Simulation summary

Within r2SCAN0, Ga4AlSb5 [Imm2] is found to have a calculated minimum direct band gap of 1.929 eV. In the lab, Al0.2Ga0.8Sb (alloy, F-43m) shows a band gap of 0.94 eV (300 K, cast ingot, p-type 8.6e17 to 2.8e18 cm-3, optical).
Within SCAN+rVV10, Mg2BeHgZn2Te6 [C2, monoclinic] is found to have an effective mass of electrons of 0.15 m₀.
Within DFT-HSE06, ZnCd3Hg2Se4Te2 [Cm, monoclinic] is found to have an effective mass of electrons of 0.06 m₀.
Cr2Ta2C3 [C2/m] (+3% biaxial strain in the (010) plane) was studied in DFT-r2SCAN, where its distance from Cr to its farthest first-shell neighbor equals 2.020 Å and its strain perpendicular to the (010) plane equals -1.398 %.
Within DFT-r2SCAN, rock-salt TiC (uniaxially strained by -0.75% along [001]) is found to have a ρλ along the c-axis of 23.56 10⁻¹⁶ Ω m², an E_strained − E_unstrained of 0.820 meV per atom and a uniaxial stress (tension positive) of -3.614 GPa.
Cr2Ga [I4/mmm, tetragonal] was studied in DFT-PBEsol, where its elastic tensor component C13 equals 146.9 GPa, its elastic tensor component C33 equals 303.3 GPa, its elastic tensor component C44 equals 101.3 GPa, its νH equals 0.285, its longitudinal wave speed cL in a polycrystal equals 6.650 km/s and its polycrystalline transverse sound velocity equals 3.648 km/s.
Within DFT-r2SCAN, Li2BeSiSe4 [I-4, tetragonal] is found to have a static relative permittivity of 7.4.
Within DFT-HSE06, FePt [P4/mmm, tetragonal] (at the lattice parameters of TaPt) is found to have a lowest optical-branch frequency at the BZ center (negative for an imaginary mode) of 100.1 cm⁻¹.
CdHg4SeTe4 [R3m, rhombohedral] (+3% isotropic strain within the (11-20) plane) was studied in DFT-HSE06, where its volume per atom equals 35.4 Å³/atom.
Within PET-OMat-S (machine-learned potential), Cd4Zn2SSe5 [P3m1, trigonal] (remark: without LO-TO splitting) is found to have a highest Γ-point phonon frequency of 292 cm⁻¹.
Within LDA (VWN), TaNb2W3 [P4/mmm] is found to have a density of electronic states g(E) within roughly 0.4 eV on either side of the Fermi level of 0.719 states/eV per atom.
Within DFT-r2SCAN, zinc-blende MgTe (uniaxially strained by +1.2% along [110]) is found to have a volume per atom of 33.8 Å³/atom. Experimentally, unstrained MgTe (P63mc) has a volume of 32.42 Å³/atom (diffraction).
Within DFT-PBEsol, Ta2V3 [Fmmm, orthorhombic] is found to have a volume per atom of 14.9 Å³/atom.
NaCdIrH6 [F-43m, cubic] was studied in DFT-HSE06, where its cell length a equals 6.957 Å, its D_calc equals 6.583 g/cm3, its average nearest-neighbour interatomic distance equals 1.837 Å, its shortest Cd–neighbor distance in the first coordination shell equals 2.461 Å and its distance from Cd to its farthest first-shell neighbor equals 2.461 Å.
Within AM05, Pb3Se2Te [C2/c, monoclinic] (remark: doubtful: it includes the strain energy of another functional's geometry) is found to have a ΔHf of -0.47 eV/atom.
Within DFT-r2SCAN, InGaAl2N4 [R-3m, rhombohedral] (uniaxially strained by -1% along [0001]) is found to have a calculated bandgap energy of 2.77 eV.
K2SrSnTe4 [I-42m, tetragonal] was studied in PET-MAD-S 1.6 (machine-learned potential), where its Hill-averaged shear modulus GH equals 4.98 GPa, its aggregate Young's modulus Y (VRH) equals 13.59 GPa, its elastic tensor component C11 equals 28.60 GPa, its elastic tensor component C12 equals 5.28 GPa, its elastic tensor component C13 equals 10.83 GPa and its elastic tensor component C33 equals 46.12 GPa.
CsCdCuSe2 [Cmme, orthorhombic] (at the lattice parameters of CsMgCuSe2) was studied in DD-RSH-CAM, where its calculated minimum direct band gap equals 3.801 eV.
AlAsS4 [I-4] was studied in mBJ, where its calculated bandgap energy equals 2.54 eV.
ZrPd2Au [I4/mmm, tetragonal] was studied in DFT-HSE06, where its lowest optical-branch frequency at the BZ center (negative for an imaginary mode) equals 121.0 cm⁻¹.
Sc2NiAg [P4/mmm, tetragonal] was studied in r2SCAN+SOC, where its density of electronic states g(E) within roughly 0.2 eV on either side of the Fermi level equals 0.719 states/eV per atom.
Ga4PN2Sb [P-4m2] was studied in r2SCAN+SOC, where its ΔHf equals -0.10 eV/atom.
CuPO4 [I-4] (on the lattice of CuAsO4) was studied in DFT-HSE06, where its calculated bandgap energy equals 1.55 eV.
AlZr3 [P-6m2, hexagonal] was studied in DFT-r2SCAN, where its volume per atom equals 22.0 Å³/atom. In the lab, AlZr3 (Pm-3m) shows a volume of 21.18 Å³/atom (diffraction).